Simulation summary

Formula & Symmetry & System & Theory & Result & measured \\
\hline
Co2Ge & Pnma & - & r2SCAN & magnetic moment 0.58 μB/atom & - \\
BiSbSe3 & - & 2D sheet & PET-OMat-S (machine-learned potential) & average in-plane Young's modulus of the sheet 49.41 N/m & - \\
mitrofanovite Pt3Te4 & - & +3% biaxial strain in the (0001) plane, other dimensions held & PBE+D3(BJ) & density of states within about 0.2 eV of the Fermi energy 0.352 states/eV per atom; strain energy 27.86 meV per atom; mean in-plane normal stress in the tension-positive convention 6.118 GPa & - \\
tetragonal CuLaOSe & P4/nmm, no. 129 & - & PBEsol & unit-cell edge length a 4.017 angstrom; lattice parameter c 8.643 angstrom; calculated density 7.084 g/cm³; mean nearest-neighbor separation 2.420 angstrom; shortest bond length from Se to its first coordination sphere 2.483 angstrom; distance from Se to its farthest first-shell neighbor 2.483 angstrom & a = 4.067, c = 8.797 Å (diffraction) \\